According to DFT-HSE06, In4Ga3AlAs8 (P-4m2) (+3% uniaxial strain along [110]) has a mean atomic volume of 25.8 Å³/atom.
At the rVV10 level, C<sub>4</sub>H<sub>4</sub>Cl<sub>2</sub>HgN<sub>2</sub> (C2/c) (remark: doubtful) shows a hole effective mass m<sub>h</sub>* harmonically averaged over directions of 1.362 m0.
According to r²SCAN+D3(BJ), C<sub>3</sub>I<sub>3</sub>N<sub>3</sub> (R-3c) (under 3 GPa) has a theoretical energy gap of 2.47 eV.
At the MACE-MPA-0 (machine-learned potential) level, Sm<sub>3</sub>InO (Pm-3m) shows a minimum optical phonon frequency ω<sub>min</sub> at the Γ point (imaginary modes negative) of 84.10 cm-1.
At the r²SCAN+D3(BJ) level, CFN (I4mm) (under 2 GPa) shows a mean atomic volume of 13.6 Å³/atom.
According to DFT-r2SCAN, TiNb<sub>3</sub>W<sub>3</sub>Al (R3) (uniaxial strain ε = +0.75% along [11-20]) has a N(E) within ~0.2 eV of E<sub>F</sub> of 0.554 states/eV per atom, a strain energy per atom of 0.773 meV/atom and an axial stress under uniaxial loading (tensile positive) of 1.929 GPa.
According to DFT-HSE06, CaOF (C2/m) has a mean atomic volume of 13.2 Å³/atom.
According to SCAN, ordered Hf<sub>0.25</sub>Ti<sub>0.75</sub>Se<sub>2</sub> (C2/m) (remark: doubtful: it includes the strain energy of another functional's geometry) has an enthalpy of formation of -1.17 eV per atom.
According to DFT-r2SCAN, Nb4ZrC3 (P63/mmc) has an enthalpy of formation of -0.59 eV per atom.
According to PET-OMat-S (machine-learned potential), ordered SnS<sub>0.375</sub>Se<sub>0.5</sub>Te<sub>0.125</sub> (P4/mmm) has a minimum optical phonon frequency ω<sub>min</sub> at the Γ point (imaginary modes negative) of -84.66 cm-1.
At the DFT (LDA) level, Cu2ZnTiS2Se2 (Fmm2) shows a theoretical direct band gap of 0.633 eV.
According to HSE06+D3, CClN (I4mm) has a mean atomic volume of 24.7 Å³/atom. Experimentally, CClN (Pmmn) has a volume of 21.63 Å³/atom (diffraction).
According to revTPSS, ordered PbMg<sub>0.5</sub>Zn<sub>0.5</sub>Se<sub>2</sub> (Pmmm) has a N(E) within ~0.2 eV of E<sub>F</sub> of 0.153 states/eV per atom.
At the r²SCAN+D3(BJ) level, trifluorophosphine sulfide (Pmn2<sub>1</sub>) (under 8 GPa) shows a theoretical direct band gap of 5.415 eV.
According to AM05, Ni (Fm-3m) has a N(E) within ~0.2 eV of E<sub>F</sub> of 1.677 states/eV per atom, a mean Fermi velocity ⟨v<sub>F</sub>⟩ of 2.837 10⁵ m/s, a spin polarisation near the Fermi level of -80.26 % and a largest local spin magnetic moment μ<sub>spin</sub> of 0.689 μB. When it is measured, the ordered moment is 0.6 μB (fcc, for Ni, 0 K, neutron diffraction).
According to DFT-r2SCAN, Sr<sub>2</sub>Ni<sub>3</sub>Ag<sub>4</sub> (Fmmm) has a N(E) within ~0.2 eV of E<sub>F</sub> of 0.442 states/eV per atom.
According to PET-OMAD-S (machine-learned potential), Cu<sub>2</sub>InGa<sub>4</sub> (C2/m) ((100) biaxial strain, ε = +1.5%) has a mean atomic volume of 17.1 Å³/atom.
At the DFT-PBEsol level, V3CuN (Pm-3m) (on the lattice of Co3CuN) shows a bulk modulus of 413 GPa.
At the DFT-HSE06 level, ordered Hg<sub>0.2</sub>Zn<sub>0.8</sub>Se<sub>0.2</sub>Te<sub>0.8</sub> (Cm) (under 1.5 GPa) shows a theoretical direct band gap of 1.461 eV.
According to DFT (LDA), CuZn<sub>2</sub>GaTe<sub>4</sub> (I-42m) has a theoretical direct band gap of 0.537 eV.
At the DFT-PBEsol level, InLu<sub>5</sub>N<sub>6</sub> (C2/m) (in the LaLu<sub>5</sub>N<sub>6</sub> lattice) shows a mean distance to the closest neighbouring atom of 2.367 angstrom and an average nearest-neighbor distance at the 6-coordinate In site of 2.455 angstrom.
According to DFT-r2SCAN, Fe<sub>3</sub>Ag<sub>5</sub>CoNi (Pm) has a N(E) within ~0.2 eV of E<sub>F</sub> of 0.619 states/eV per atom, a spin polarisation near the Fermi level of -61.96 % and a largest local spin magnetic moment μ<sub>spin</sub> of 3.115 μB.
At the r²SCAN-L level, W<sub>2</sub>RuPt (Pmmm) shows a theoretical energy gap of 0.00 eV.
According to rev-vdW-DF2, TaZrSTe<sub>3</sub> (P3m1) has a mean atomic volume of 27.0 Å³/atom.